First-principles data

Within PET-OMat-S (machine-learned potential), tetragonal lanthanum nickel arsenide (LaNi2As2) (space group I4/mmm) is found to have a ΔHf of -0.8 eV per atom.
NaLiMn3O6 (space group C2) (+2% uniaxial strain along [100]) was studied in CHGNet 0.3.0 (machine-learned potential), where its strain energy equals 1.709 meV atom⁻¹ and its stress along the uniaxial loading direction (positive for tension) equals 2.479 GPa.
cubic cobaltosic oxide (space group Fd-3m) (+1.5% uniaxial strain along [001]) was studied in PET-MAD-S 1.6 (machine-learned potential), where its strain energy equals 0.665 meV atom⁻¹ and its stress along the uniaxial loading direction (positive for tension) equals 1.602 GPa.
trigonal cadmium mercury telluride (Cd2HgTe3) (space group P3m1) was studied in PET-OMat-S+D3(BJ) (machine-learned potential), where its bulk modulus B equals 39 GPa.
rhombohedral sodium indium fluoride (NaInF4) (space group R-3m) was studied in HSE06@PBE, where its theoretical lowest direct band-gap energy E_dir equals 6.976 eV.
Experiment gives Sr2RhO4 (I4/mmm) a = 3.85, c = 12.9 Å (K2MgF4 type). Within DFT (PBEsol), Sr2RhO4 (space group I4/mmm) is found to have an a-axis lattice constant of 3.870 angstrom, a c of 12.56 angstrom, a D_calc of 6.040 g/cm^3 and a nearest-neighbor distance averaged over all atoms of 2.101 angstrom.
hexagonal WMnP2Br2 (space group P-6m2) (on the lattice of WMoP2Br2) was studied in rev-vdW-DF2, where its density of states N(E) averaged over approximately EF ± 0.2 eV equals 0.870 states/eV per atom, its spin polarization near EF equals -3.81 % and its maximum local spin moment equals 4.034 μ_B.
CaF2-type cobalt disilicide (+1% uniaxial strain along [111], other dimensions held) was studied in PET-OMAD-S (machine-learned potential), where its strain energy equals 1.232 meV atom⁻¹ and its stress along the uniaxial loading direction (positive for tension) equals 3.224 GPa.
Within DFT (PBE), monoclinic manganese(II) metavanadate (space group C2/m) is found to have a cell volume per atom of 14 Å3/atom.
monoclinic Co3NiSiGe (space group Pm) (+4.5% biaxial strain in the (010) plane, other dimensions held) was studied in PET-OMat-S (machine-learned potential), where its strain energy equals 50.93 meV atom⁻¹ and its mean in-plane stress σ∥ (positive = tensile) equals 14.44 GPa.
orthorhombic ordered Ge0.5Si0.5O2 (space group Cmmm) was studied in GW (G0W0@PBE), where its theoretical lowest direct band-gap energy E_dir equals 5.173 eV.
Na6SbBi (space group P-6m2) was studied in revPBE (remark: doubtful: it includes the strain energy of another functional's geometry), where its ΔHf equals -0.4 eV per atom.
Within DFT-LDA, trigonal CoCuGa3 intermetallic (space group P3m1) (on the lattice of CoCuAl3) is found to have a density of states N(E) averaged over approximately EF ± 0.2 eV of 0.288 states/eV per atom.
Within DFT (PBE), tetragonal yttrium scandium aluminum nitride (YSc2AlN4) (space group I-4m2) (+1.5% uniaxial strain along [100], other dimensions held) is found to have a strain energy of 2.459 meV atom⁻¹ and a stress along the uniaxial loading direction (positive for tension) of 4.539 GPa.
rhombohedral indium gallium selenide (InGaSe3) (space group R3c) was studied in DFT (PBE) (remark: doubtful), where its density of states N(E) averaged over approximately EF ± 0.2 eV equals 0.032 states/eV per atom.
HfZrN2 (space group P-6m2) (-1% uniaxial strain along [0001]) was studied in r2SCAN meta-GGA, where its theoretical band gap equals 0.0 eV.
PbSe (space group Cmcm) was studied in GFN1-xTB (tight binding) (remark: doubtful: it relaxed to a cell whose proportions differ from the given one's by over 8%), where its energy per atom referenced to the Pm-3m structure equals -235.2 meV atom⁻¹.
Within SevenNet-l3i5 (machine-learned potential), rhombohedral bismuth ruthenium iron oxide (Bi2RuFeO6) (space group R3) is found to have a cell volume per atom of 13 Å3/atom.
trigonal zirconium tantalum tin selenide (ZrTaSnSe6) (space group P3m1) (+1% uniaxial strain along [11-20]) was studied in r2SCAN+D3(BJ), where its cell volume per atom equals 25 Å3/atom.
tetragonal ordered K0.5Li0.5HSe (space group P-4m2) was studied in RPBE+D3, where its cell volume per atom equals 23 Å3/atom.
When Ti3Al (P63/mmc) is measured, the volume is 16.72 Å³/atom (300 K, diffraction). L12 trititanium aluminide was studied in MACE-MPA-0 (machine-learned potential), where its cell volume per atom equals 17 Å3/atom.
HfTiO2S2 (space group Cmmm) was studied in MACE-MPA-0 (machine-learned potential), where its bulk modulus B equals 107 GPa.
ZrTe2 (space group P-3m1) was studied in optB88-vdW, where its cell volume per atom equals 32 Å3/atom.
orthorhombic zinc vanadium cobalt oxide (Zn2V3CoO8) (space group Cmc2_1) was studied in PBE+U, where its maximum local spin moment equals 2.740 μ_B.
Experiment gives KAgO (I4/mmm) a volume of 22.40 Å³/atom (diffraction). Within SevenNet-0 (machine-learned potential), tetragonal potassium silver oxide (KAgO) (space group I4/mmm) is found to have a cell volume per atom of 23 Å3/atom.
orthorhombic FePtNi2 intermetallic (space group Pmma) (+3% biaxial strain in the (100) plane, other dimensions held) was studied in DFT (PBEsol), where its density of states N(E) averaged over approximately EF ± 0.2 eV equals 0.816 states/eV per atom, its spin polarization near EF equals -56.64 %, its maximum local spin moment equals 3.048 μ_B, its strain energy equals 32.53 meV atom⁻¹ and its mean in-plane stress σ∥ (positive = tensile) equals 13.71 GPa.
Within DFT (PBE), orthorhombic tin zirconium titanium oxide (SnZrTi2O8) (space group Pmm2) is found to have a theoretical lowest direct band-gap energy E_dir of 2.371 eV.
CdMgGa4O8 (space group F-43m) (+1% biaxial strain in the (001) plane) was studied in SevenNet-0 (machine-learned potential), where its strain energy equals 1.013 meV atom⁻¹ and its mean in-plane stress σ∥ (positive = tensile) equals 1.408 GPa.
monoclinic ordered WS1.25Se0.75 (space group Pm) (Pm order with 35% unlike pairs) was studied in HSE06 hybrid DFT, where its theoretical band gap equals 1.4 eV.
Within HSE06 hybrid DFT, YScGa4N6 (space group Cm) (+2.4% biaxial strain in the (001) plane) is found to have a theoretical band gap of 3.4 eV.
MnNi3F8 (space group P2/m) was studied in LAK, where its maximum local spin moment equals 4.572 μ_B.
Within DFT (PBEsol), monoclinic barium lanthanum niobium oxide (Ba2LaNbO6) (space group C2/m) (-1% biaxial strain in the (100) plane) is found to have a longest La–neighbour distance in the first coordination sphere of 2.394 angstrom and a (100) out-of-plane strain of 0.732 %.